MACE-MPA-0 (machine-learned potential) predicts that L12 Fe3Pd (Pm-3m) (at 3 GPa, started as Pm-3m) has an atomic volume of 12.7 A^3/atom. Experiment gives Fe3Pd (Pm-3m) at ambient pressure a volume of 13.91 Å³/atom (diffraction).